First-principles data

At the r2SCAN-L level, Au3 Cu5 (space group Cmmm) shows an average volume per atom of 14 Å³/atom. According to DFT (r2SCAN), Cd1 Hg1 Se8 Zn6 (space group P3m1) has an effective mass of electrons of 0.11 m0. According to DFT (PBEsol), Ni1 Ta1 (space group P4/nmm) has a density of states within about 0.2 eV of the Fermi energy of 0.541 states/eV per atom, an average v<sub>F</sub> of 4.344 10⁵ m/s, a G<sub>Hill</sub> of 86.96 GPa, a Young's modulus E in the Hill approximation of 231.7 GPa, an elastic tensor component C<sub>11</sub> of 298.1 GPa and an elastic tensor component C<sub>12</sub> of 205.7 GPa. According to DFT (PBEsol), Ca3 N1 Sb1 (space group Pm-3m) (at 3 gigapascals) has a calculated minimum direct band gap of 0.243 eV. According to r2SCAN+rVV10, Al1 Fe2 Si2 (space group P-3m1) has a formation energy from the elements of -0.1 eV per atom. Experiment gives unstrained Se (P3121) a thermal conductivity of 2 W/(m K) (298 K) and a thermal conductivity of 4.52 W/(m K) (along c, 300 K, compiled reference value). Experiment gives unstrained Se (gray, P3121) a thermal conductivity of 1.31 W/(m K) (in the basal plane, 300 K). According to rev-vdW-DF2, trigonal Se (space group P3121) (-3% biaxial strain in the (10-10) plane) has a frequency of the lowest Γ-point optical mode (negative values denote imaginary frequencies) of 126.9 cm^-1, a κ<sub>l</sub>,avg (300 K) of 2.598 W/(m K), a κ<sub>lat</sub> ⊥ c at room temperature of 1.783 W/(m K), a c-axis component of the lattice thermal conductivity tensor at room temperature of 4.227 W/(m K) and a lattice thermal conductivity (κ<sub>xx</sub> + κ<sub>yy</sub> + κ<sub>zz</sub>)/3 at room temperature with one isotope per element of 2.643 W/(m K). According to PET-OMAD-S (machine-learned potential), Au1 In1 Pd2 (space group Pmm2) has a G<sub>Hill</sub> of 35.02 GPa, a Young's modulus E in the Hill approximation of 97.45 GPa, a ν<sub>H</sub> of 0.391, a polycrystalline longitudinal sound velocity of 3.845 km s⁻¹, a transverse sound velocity v<sub>t</sub> of the polycrystalline aggregate of 1.625 km s⁻¹ and a θ<sub>D</sub> from the mean sound velocity of 215.2 K. At the optB88-vdW level, rock-salt InSe (space group Fm-3m) (+1.5% biaxial strain in the (001) plane) shows a density of states within about 0.2 eV of the Fermi energy of 0.518 states/eV per atom and an average v<sub>F</sub> of 7.852 10⁵ m/s. At the MS0 level, Hf3 P4 Sb2 Sr3 (space group P-1) (with the lattice vectors of Ba<sub>3</sub>Hf<sub>3</sub>Sb<sub>2</sub>P<sub>4</sub>) shows a density of states within about 0.4 eV of the Fermi energy of 0.164 states/eV per atom. According to DFT (PBEsol), Si5 Sn3 (space group R3m) has a formation energy from the elements of 0.2 eV per atom. According to DFT (PBEsol), Ag1 Al1 Au2 (space group P6<sub>3</sub>/mmc) has a density of states within about 0.2 eV of the Fermi energy of 0.334 states/eV per atom, a G<sub>Hill</sub> of 33.85 GPa, a Young's modulus E in the Hill approximation of 93.45 GPa, an elastic tensor component C<sub>11</sub> of 178.2 GPa, an elastic tensor component C<sub>12</sub> of 120.3 GPa and an elastic tensor component C<sub>13</sub> of 102.0 GPa. According to DFT (PBEsol), Cd1 Mg1 Se6 Zn4 (space group Pmm2) (remark: without LO-TO splitting) has a highest Γ-point phonon frequency of 330 cm^-1.